Simulation summary

crystal & space group & case & functional & remark & result & experiment \\
\hline
YGaSi & P-62m & - & SevenNet-l3i5 (machine-learned potential) & - & C44 27.86 GPa & - \\
rhombohedral In$_2$As$_2$AlP$_5$ & No. 160 & - & GFN1-xTB (tight binding) & - & C44 26.67 GPa; Poisson's ratio ν$_H$ in the Hill approximation 0.341; polycrystalline longitudinal sound velocity 4.107 km/s; polycrystalline shear wave velocity 2.015 km/s; Debye temperature from elastic wave velocities 240.6 K & - \\
C15 Au$_2$Na & - & - & MACE-MPA-0 (machine-learned potential) & - & softest optical mode frequency at q = 0 (negative if unstable) 48.37 1/cm & - \\
orthorhombic Lu-Y-Zr-Ta compound LuYZrTa & No. 25 & under 2 GPa & TPSS & - & density of states N(E) averaged over approximately E$_F$ ± 0.2 eV 1.002 states/eV per atom; average Fermi velocity 2.482 10⁵ m/s & - \\
rock-salt HgTe & Fm-3m & - & PET-MAD-S 1.6 (machine-learned potential) & - & volume 28.4 Å³ per atom & HgTe (F-43m): volume 33.70 Å³/atom (diffraction) \\
monoclinic TiSnSe$_3$Te & No. 11 & - & LDA & - & density of states N(E) averaged over approximately E$_F$ ± 0.4 eV 0.455 states/eV per atom & - \\
magnesium oxide MgO & - & +0.75% [110] uniaxial strain & PW91 & - & harmonic mean of the directional hole effective masses 0.857 m_0; energy difference ΔE with respect to the unstrained lattice 0.518 meV atom⁻¹; axial stress under uniaxial loading (tensile positive) 2.195 GPa & - \\
orthorhombic ordered Ta$_{0.5}$Nb$_{0.5}$N & No. 25 & - & LDA & - & formation energy -1.84 eV/atom & - \\
monoclinic ordered ZnSe$_{0.5}$Te$_{0.5}$ & No. 6 & (001) in-plane biaxial strain of -1.5% & HSE06@PBE & - & theoretical band gap 1.89 eV & unstrained ZnSe0.5Te0.5 (alloy, F-43m): band gap 2.12 eV \\
orthorhombic ordered Si$_{0.5}$Ge$_{0.5}$ & No. 38 & - & PBE & without LO-TO splitting & highest-frequency Γ mode without LO–TO splitting 458 1/cm & Si0.5Ge0.5 (diamond-type random alloy, Fd-3m): highest zone-centre phonon 490 cm⁻¹ (film, 300 K, Raman scattering) \\
monoclinic lanthanum yttrium cobalt phosphide LaYCo$_4$P$_4$ & No. 12 & - & SevenNet-0 (machine-learned potential) & without LO-TO splitting & highest-frequency Γ mode without LO–TO splitting 346 1/cm & - \\
tetragonal Sr$_2$NaSiI & No. 99 & +1% [001] uniaxial strain & r2SCAN & doubtful: the gap is so narrow that the bands may be crossed or inverted & theoretical smallest direct gap 0.126 eV & - \\
orthorhombic ruthenium niobium oxide RuNbO$_4$ & No. 65 & - & PBE & - & a 6.697 Å; unit cell dimension b 6.734 Å; c-axis length 3.048 Å; ρ 6.233 g/cm^3; mean nearest-neighbour (NN) spacing 2.014 Å; d$_{min}$(Ru–first shell) 2.031 Å & - \\
tetragonal lanthanum silver titanium oxide LaAgTi$_2$O$_6$ & No. 123 & - & PBE & - & volume 12.0 Å³ per atom & - \\
hexagonal Sr-Hf-Cu compound SrHfCu$_{10}$ & No. 191 & +1.5% biaxial (10$\bar{1}$0) strain at constant perpendicular cell length & PBEsol & - & energy difference ΔE with respect to the unstrained lattice 3.880 meV atom⁻¹ & - \\
tetragonal ordered Zr$_{0.5}$Ti$_{0.5}$O$_2$ & No. 119 & (001) in-plane biaxial strain of +1.5% & PET-OMat-S (machine-learned potential) & - & energy difference ΔE with respect to the unstrained lattice 4.745 meV atom⁻¹; mean in-plane stress σ$_∥$ (positive = tensile) 3.842 GPa & - \\
trigonal ordered Sn$_{0.25}$Ge$_{0.5625}$Si$_{0.1875}$ & No. 156 & +1.5% [0001] uniaxial strain & PBEsol & - & average transverse strain -0.249 % & - \\
trigonal silver copper bromide AgCuBr$_2$ & No. 156 & - & PBE & - & harmonic mean of the directional hole effective masses 0.494 m_0 & - \\
rhombohedral chromium vanadium silicide Cr$_3$VSi$_4$ & No. 146 & - & MACE-MPA-0 (machine-learned potential) & without LO-TO splitting & highest-frequency Γ mode without LO–TO splitting 423 1/cm & - \\
trigonal FeLi$_2$P$_2$S$_6$ & No. 149 & +1.5% biaxial (0001) strain at constant perpendicular cell length & PBEsol+U & - & magnetization M 0.36 μ_B/atom & - \\
monoclinic Ge$_2$COS & No. 9 & - & PBEsol & - & electron effective mass 0.37 m_0 & - \\
Hf2N2Te & P-3m1 & - & PBEsol & - & theoretical band gap 0.00 eV & - \\
ordered MoS$_{0.5}$Se$_{1.5}$ & - & two-dimensional structure, uniaxial strain of -1.5% parallel to the shortest primitive vector & PBE & - & theoretical smallest direct gap 1.512 eV & - \\
tetragonal scandium zinc silicide Sc$_2$ZnSi & No. 123 & - & PBEsol & - & formation energy -0.50 eV/atom & - \\